According to SevenNet-l3i5 (machine-learned potential), Hf2ZrGeO8 (C2/m) has a ΔH<sub>f</sub> of -2.95 eV atom⁻¹.

At the B1WC level, YTeS (Cm) shows a calculated E<sub>g</sub> (direct) of 1.959 eV.

According to DFT-r2SCAN, hexagonal TaPbSe<sub>2</sub> (P6<sub>3</sub>/mmc) has a D(E) averaged from about 0.2 eV below to about 0.2 eV above E<sub>F</sub> of 0.424 states/eV per atom, a G<sub>VRH</sub> of 24.78 GPa, an E<sub>VRH</sub> of 65.95 GPa, a stiffness matrix element C11 of 136.6 GPa, a stiffness matrix element C12 of 46.03 GPa and a stiffness matrix element C13 of 17.00 GPa.

According to AK13, tetragonal Rb<sub>2</sub>ZnSnTe<sub>4</sub> (I-42m) has a direction-averaged optical dielectric constant of 5.910 and a mean long-wavelength refractive index of 2.431.

At the DFT-PBEsol level, cubic NbMnNiAl (F-43m) shows a cell volume per atom of 13.0 Å³/atom.

According to OFR2, rhombohedral V<sub>3</sub>Re<sub>4</sub> (R-3) has a D(E) averaged from about 0.4 eV below to about 0.4 eV above E<sub>F</sub> of 0.682 states/eV per atom.

At the DFT-r2SCAN level, rock-salt GeS (Fm-3m) shows a cell volume per atom of 19.5 Å³/atom. Measurements on GeS (Pnma) find a volume of 20.54 Å³/atom (diffraction).

According to MACE-MPA-0 (machine-learned potential), tetragonal Mn<sub>2</sub>NiMg<sub>3</sub> (P4/mmm) has a ΔH<sub>f</sub> of 0.14 eV atom⁻¹.

At the DFT-HSE06 level, pyrite IrSe<sub>2</sub> shows a ν<sub>VRH</sub> of 0.308, a polycrystalline longitudinal elastic wave velocity v<sub>l</sub> of 4.798 km s⁻¹, a transverse elastic wave velocity in the polycrystal of 2.529 km s⁻¹ and a Debye temperature derived from elastic moduli of 320.9 K.

At the DFT-HSE06 level, oxide argyrodite Li<sub>6</sub>PO<sub>5</sub>Br ((001)-plane biaxial strain: +1.5%, cell clamped out of plane) (remark: doubtful) shows a harmonic mean of the directional hole effective masses of 2.588 mₑ.

According to DFT-HSE06, cubic ScAgZn<sub>2</sub> (Fm-3m) has a D(E) averaged from about 0.2 eV below to about 0.2 eV above E<sub>F</sub> of 0.286 states/eV per atom and a mean magnitude of the group velocity on the Fermi surface of 7.430 10⁵ m/s.

According to DFT-HSE06, tetragonal PbO (remark: doubtful: it includes the strain energy of another functional's geometry) has a ΔH<sub>f</sub> of -1.09 eV atom⁻¹. Experiment gives it a formation enthalpy of -219.4 kJ/mol, or -1.137 eV/atom (red tetragonal, 298 K).